Calculated properties

Compound  Symmetry  Case  Method  Remark  Result  experiment
Pd$_2$CoRuSi$_8$  P4mm  biaxially strained by +3% in the (001) plane, cell otherwise fixed  DFT-PBEsol  -  electronic density of states near the Fermi level (within about 0.4 eV) 0.320 states/eV per atom; E$_{strain}$ 25.11 meV per atom; average in-plane normal stress (+ tensile, − compressive) 8.427 GPa  -
Al$_5$Ga$_3$N$_8$  P3m1  P3m1 configuration, 38% heteroatomic pairs  DFT (r2SCAN)  -  calculated bandgap energy 3.61 eV  -
Mg$_2$SiO$_4$  P$\bar{3}$m1  -  PBE+D3  doubtful: it includes the strain energy of another functional's geometry  structural energy difference relative to the Pnma form 62.19 meV per atom  -
GaAlO3  Cc  -  DFT-PBE  -  calculated direct gap E$_g$,dir 3.160 eV  GaAlO3 (alloy, R-3c): band gap 6.45 eV (film, XPS energy-loss onset)